Simulation summary

In experiments on Mg0.5Zn0.5O (alloy), the band gap is 4.5 eV (film, metastable solid solution). MgZnO2 (space group R3m) (+0.75% [11-20] uniaxial strain) was studied in GLLB-SC, where its computed band gap equals 3.83 eV.
Within HSEsol, NaAu2Sb (space group Fm-3m) is found to have a computed band gap of 0.00 eV.
MoSi2-type OsAl2 (biaxial ε_∥ = +1%, (110) plane) was studied in HSE06@PBE, where its computed band gap equals 0.90 eV.
Within GW (G₀W₀@PBE), CaZn2P2 (space group P-3m1) is found to have a computed band gap of 1.56 eV.
Experiment gives unstrained Cu2O (Pn-3m) a band gap of 2.17 eV (0 K, direct). Within PBE0, cuprite copper(I) oxide (biaxial ε_∥ = -0.5%, (001) plane) is found to have a computed band gap of 2.71 eV.
CdHgS2 (space group P-4m2) was studied in DFT-PBE, where its computed band gap equals 0.17 eV.
In the lab, Si0.5Ge0.5 (alloy, amorphous) shows an optical gap of 1.43 eV (film, hydrogenated a-Si,Ge:H, about 50 at.% Ge, magnetron sputtered, Tauc plot). Within optB86b-vdW, zinc-blende SiGe (space group F-43m) (at 2 GPa) is found to have a computed band gap of 0.56 eV.
lithium nitrate (space group R-3c) (biaxial ε_∥ = +2.4%, (0001) plane) was studied in PBE+D4, where its computed band gap equals 3.00 eV.
Ti2Cd (space group I4/mmm) (biaxial ε_∥ = +0.8%, (001) plane) was studied in PW91, where its computed band gap equals 0.00 eV.
Within DFT-PBEsol, WMoN2 (space group P-6m2) is found to have a computed band gap of 0.00 eV.
Within HSE06@PBE, Na3Li5O4 (space group P-43m) is found to have a computed band gap of 5.03 eV.
As measured, unstrained LiF (Fm-3m) has a band gap of 14.2 eV (single crystal, direct). lithium fluoride (biaxial ε_∥ = -0.5%, (111) plane) was studied in GW (G₀W₀@PBE), where its computed band gap equals 13.62 eV.
SnSi3 (space group P-4m2) (+1.5% biaxial (001) strain at constant perpendicular cell length) was studied in optB88-vdW, where its computed band gap equals 0.44 eV.
Experimentally, ZnS (zinc-blende, F-43m) at ambient pressure has a band gap of 3.67 eV (298 K, direct, optical absorption). zinc-blende ZnS (at p = 2.5 GPa) was studied in GW (G₀W₀@PBEsol), where its computed band gap equals 3.50 eV.
As measured, unstrained InP (cubic (-43m), F-43m) has a band gap of 1.35 eV. zinc-blende InP (space group F-43m) (+2% biaxial strain in the (110) plane) was studied in GW (G₀W₀@PBE), where its computed band gap equals 0.94 eV.
When unstrained TiSi2 (face-centred orthorhombic, Fddd) is measured, the band gap is 0 eV (a metal, no gap). C54 titanium disilicide (space group Fddd) (-1.5% [010] uniaxial strain) was studied in WC, where its computed band gap equals 0.00 eV.
Within r2SCAN+rVV10, Ca3PCl3 (space group Pm-3m) (+3% biaxial strain in the (001) plane, other dimensions held) is found to have a computed band gap of 2.16 eV.
As measured, unstrained AlAs (F-43m) has a band gap of 2.17 eV (300 K). Within PBE+D3(BJ), zinc-blende AlAs (space group F-43m) (+0.5% uniaxial strain along [001]) is found to have a computed band gap of 1.46 eV.
When unstrained HfNi2Al (Fm-3m) is measured, the band gap is 0 eV (a metal, no gap). L21 HfNi2Al (in the HfNi2Ga lattice) was studied in WC, where its computed band gap equals 0.00 eV.
Within PW91, nickel selenide (space group P63/mmc) (in the NiS lattice) is found to have a computed band gap of 0.00 eV.
Experimentally, CdSe (sphalerite, F-43m) at ambient pressure has a band gap of 1.7 eV (300 K, direct). zinc-blende CdSe (space group F-43m) (at 3 GPa) was studied in GW (G₀W₀@PBE), where its computed band gap equals 1.41 eV.
Sc2AlN3 (space group P-3m1) was studied in DFT-PBEsol, where its computed band gap equals 0.30 eV.
Measurements on BaS (rock salt, Fm-3m) at ambient pressure find a band gap of 3.8 eV. Within GW (G₀W₀@PBE), NaCl-type barium sulfide (at p = 6 GPa) is found to have a computed band gap of 3.14 eV.
AlBPSb (space group P3m1) (at p = 9 GPa) was studied in PBE0, where its computed band gap equals 1.81 eV.